First-principles data

At the HSE06 hybrid DFT level, orthorhombic CaOS$_3$Sr$_3$ (Amm2) (remark: doubtful: it includes the strain energy of another functional's geometry) shows an E$_{mix}$ (ref. Sr$_3$CaO$_4$ and Sr$_3$CaS$_4$, both Cmmm) of 115.4 meV per atom.
In the lab, LuPO4 (I41/amd) at ambient pressure shows a volume of 11.40 Å³/atom (diffraction). According to DFT (PBEsol), zircon-type LuPO4 (I41/amd) (at 4 GPa) has a volume per atom of 11 Å³/atom.
According to HSEsol, orthorhombic SnTa (Cmmm) has a volume per atom of 22 Å³/atom.
According to DFT-LDA, trigonal Pt$_2$SSe$_5$Ta (P3m1) (biaxial ε$_∥$ = +1.6%, (0001) plane) has a density of states within about 0.2 eV of the Fermi energy of 0.306 states/eV per atom.
In experiments on CSi (P63mc), the transverse speed of sound is 7.64 km/s (ceramic, pressureless sintered Enhanced Hexoloy, residual porosity, density 3.156 g/cm3, ultrasonic). In experiments on CSi (hexagonal, P63mc), the Vickers hardness is 2500 kgf/mm² (load 50-1000 g). In experiments on CSi (phase not stated), the shear modulus is 181 GPa (ceramic, 99.99% pure), the Young's modulus is 410 GPa (ceramic, sintered) and the longitudinal speed of sound is 12200 m/s (ceramic, ultrasonic pulse-echo). In experiments on CSi (α, P63mc), the Poisson's ratio is 0.16 (ceramic, sintered). At the r2SCAN meta-GGA level, orthorhombic CSi (I2$_1$2$_1$2$_1$) shows an isotropic shear modulus μ (Hill approximation) of 139.1 GPa, a Young's modulus (Voigt–Reuss–Hill average) of 335.3 GPa, an isotropic Poisson ratio (VRH) of 0.206, an empirically estimated Vickers hardness of 21.00 GPa, a longitudinal wave speed c$_L$ in a polycrystal of 11.13 km/s and a polycrystalline transverse sound velocity of 6.773 km/s.
According to HSE06+D3(BJ), hexagonal Mo$_3$S$_8$W (P$\bar{6}$m2) has a volume per atom of 17 Å³/atom.
According to r2SCAN+rVV10, monoclinic C$_2$N$_2$NiSSe (Cm) has a shortest N–neighbor distance in the first coordination shell of 1.162 angstrom and a longest N–neighbour distance in the first coordination sphere of 1.166 angstrom.
According to DFT (PBEsol), RbSr2TlI6 (R3) has a θ$_D$ from the mean sound velocity of 89.58 K.